Calculated properties

Crystal	Space group	Method	Result	experiment
CaLa$_{2}$Mn$_{3}$O$_{9}$	P$\bar{3}$c1	r2SCAN+U	saturation magnetization 0.74 T; Fermi-level spin polarization 100 %	-
Rb3UI2Br6	C2/m	r2SCAN+U	saturation magnetization 0.022 T	-
Hf4CoZn3	P4/mmm	DFT (r2SCAN)	saturation magnetization 0.11 T; Fermi-level spin polarization 44 %	-
LaMgFe$_{2}$O$_{6}$	P1	r2SCAN+U	saturation magnetization 0.42 T	-
Fe2CoSi	Pmmm	DFT (r2SCAN)	saturation magnetization 1.52 T; Fermi-level spin polarization -17 %	Fe2CoSi (F-43m): saturation moment per atom 1.3 μB (polycrystal, 1.8 K, SQUID magnetometry)
Cs$_{6}$NbF$_{12}$	R$\bar{3}$	DFT (r2SCAN)	saturation magnetization 0.021 T; Fermi-level spin polarization -100 %	-
MnAlSi	P4/nmm	DFT (r2SCAN)	saturation magnetization 0.60 T; Fermi-level spin polarization 25 %	-
Y$_{3}$MoO$_{7}$	C222$_{1}$	r2SCAN+U	saturation magnetization 0.081 T	-
SrInPuO$_{6}$	P$\bar{3}$1c	DFT (r2SCAN)	saturation magnetization 0.083 T	-
Ca$_{2}$Cu$_{3}$O$_{4}$Br$_{2}$	I4/mmm	DFT (r2SCAN)	saturation magnetization 0.063 T	-
Nb2CrMn	Fm-3m	DFT (r2SCAN)	saturation magnetization 0.14 T; Fermi-level spin polarization -56 %	-
NaMgMoF$_{6}$	P$\bar{3}$1c	r2SCAN+U	saturation magnetization 0.30 T	-
Ba$_{2}$IrGa	R3m	r2SCAN+rVV10	saturation magnetization 0.033 T; Fermi-level spin polarization 8 %	-
Ta$_{3}$Ru$_{4}$Zn	Pmmm	DFT (r2SCAN)	saturation magnetization 0.014 T; Fermi-level spin polarization 7 %	-
Na$_{7}$Ba$_{14}$CaN$_{6}$	R$\bar{3}$c	r2SCAN+rVV10	saturation magnetization 0.004 T; Fermi-level spin polarization -5 %	-
CeY$_{2}$NpO$_{8}$	Pmmm	DFT (r2SCAN)	saturation magnetization 0.077 T	-
NaCrPuO$_{6}$	C2/c	r2SCAN+U	saturation magnetization 0.26 T	-
RhPt7	Fm-3m	DFT (r2SCAN)	saturation magnetization 0.31 T; Fermi-level spin polarization -12 %	-
Sc$_{4}$AuGaC$_{2}$	P$\bar{6}$m2	DFT (r2SCAN)	saturation magnetization 0.023 T; Fermi-level spin polarization 45 %	-
CuCr$_{2}$O$_{6}$	P$\bar{1}$	r2SCAN+U	saturation magnetization 0.11 T	-
Zr$_{3}$Cu$_{5}$Al$_{6}$	Pmmn	DFT (r2SCAN)	saturation magnetization 0.030 T; Fermi-level spin polarization 14 %	-
HfFe$_{4}$Rh	F$\bar{4}$3m	DFT (r2SCAN)	saturation magnetization 1.51 T; Fermi-level spin polarization -62 %	-
MnFeSb	F-43m	DFT (r2SCAN)	saturation magnetization 0.43 T; Fermi-level spin polarization 95 %	-
V$_{2}$FeGe	P2$_{1}$/m	DFT (r2SCAN)	saturation magnetization 0.50 T; Fermi-level spin polarization -13 %	-
CaCuSi	P6$_{3}$/mmc	DFT (r2SCAN)	saturation magnetization 0.037 T; Fermi-level spin polarization -46 %	-
CsCaNpBr$_{6}$	P$\bar{3}$1c	r2SCAN+U	saturation magnetization 0.12 T	-
K$_{4}$Cu$_{3}$MgF$_{12}$	Cmmm	DFT (r2SCAN)	saturation magnetization 0.14 T; Fermi-level spin polarization -100 %	-
CaNi2O(PO4)2	Pnma	r2SCAN+U	saturation magnetization 0.15 T; Fermi-level spin polarization 100 %	-
V4GaAsN2	P-6m2	DFT (r2SCAN)	saturation magnetization 0.050 T; Fermi-level spin polarization -7 %	-
MnCuAu	I4mm	DFT (r2SCAN)	saturation magnetization 1.08 T; Fermi-level spin polarization 6 %	-
CsNaV$_{2}$Cl$_{8}$	R$\bar{3}$	r2SCAN+U+rVV10	saturation magnetization 0.14 T	-
La$_{4}$RhTe$_{3}$	P2/c	r2SCAN+rVV10	saturation magnetization 0.042 T; Fermi-level spin polarization -39 %	-